First-principles data

* CrB-type yttrium monosilicide, (010) surface: r²SCAN workfunction 2.3 eV
* Ba2Sc2Cu13 (P3m1): r²SCAN magnetic moment 0.0 Bohr magnetons per atom
* Pd8B (Pmmm): r²SCAN formation enthalpy -0.1 eV atom⁻¹
* MoSe₂ (dopant: Nb, doping density: 10^18.5/cm³, growth: 1100 °C at anion share 0.7): VASP (PBEsol with hybrid band edges) (remark: an upper limit) log10 of the compensating charge concentration in cm⁻³ 12
* monoclinic KNbB₂O₆ (Cc): HSE06 calculated smallest direct band-gap energy E_g,dir 4.98 eV
* Si: silicon with 1 B and 3 N added, and 3 Si removed, structure 4c43e3: our DFT code (PBEsol) relative energy (starting structure = 0) 0.13 eV
* rutile nickel fluoride: r²SCAN volume 11 Å³/atom [experiment: volume 11.11 Å³/atom (diffraction)]
* orthorhombic Ca(OH)I (Pnma): r2SCAN+rVV10 calculated density 3.47 g/cm³, signed distance to the hull of all other phases (positive above) 19 meV atom⁻¹, energy of cohesion 4.23 eV atom⁻¹
* InP: InP with 3 P removed, in charge state +1, structure 1de7a9: our DFT code (PBEsol) relative energy (starting structure = 0) -0.34 eV
* cubic RuGe (Pm-3m): r²SCAN formation enthalpy -0.2 eV atom⁻¹
* tetragonal KCdP (P4/nmm): r²SCAN calculated density 3.91 g/cm³, signed distance to the hull of all other phases (positive above) -92 meV atom⁻¹, energy of cohesion 2.25 eV atom⁻¹
* monoclinic La₄NiN (C2/m): r²SCAN magnetic moment 0.0 Bohr magnetons per atom
* rhombohedral Y₃AsS₃ (R3c): r²SCAN magnetic moment 0.0 Bohr magnetons per atom
* triclinic Na₄CO₄ (P-1): HSE06 calculated band-gap energy 4.9 eV
* trigonal Zr₂Sb₂S₇ (P-3m1): HSE06 calculated band-gap energy 0.5 eV
* Eu2ThO4Se (P4/mmm): r²SCAN volume 18 Å³/atom
* Na3WO4I (P63mc): r²SCAN magnetic moment 0.0 Bohr magnetons per atom
* rhombohedral Sr₂AuO₂I (R-3m): r²SCAN modulus of elasticity in shear 18 GPa, elastic modulus (E) 49 GPa
* Ra2RuH6 (Fm-3m), (111) surface: r2SCAN+rVV10 E_vac − E_VBM 2.6 eV
* Ge:Ga (N_Ga = 10^20.17 cm⁻³, T_growth = 900 °C): HSE (25% exact exchange in Si, 33% in Ge) defect energies in mass action (remark: in holes, at the solubility limit) base-10 logarithm of the doping limit per cm³ 20.72
* trigonal NaLiTiF₆ (P312), (10-10) surface, against: InP: HSE06, with the vacuum from r2SCAN+rVV10 ionization potential from the HSE06 hybrid functional 10.10 eV, electron affinity (EA) from the HSE06 hybrid functional 2.84 eV
* LiCaBi (Pnma): HSE06 calculated band-gap energy 1.1 eV
* Hf2ON2 (Iba2): r²SCAN calculated band-gap energy 2.6 eV
* tetragonal LaNiBC (P4/nmm): r²SCAN volume 14 Å³/atom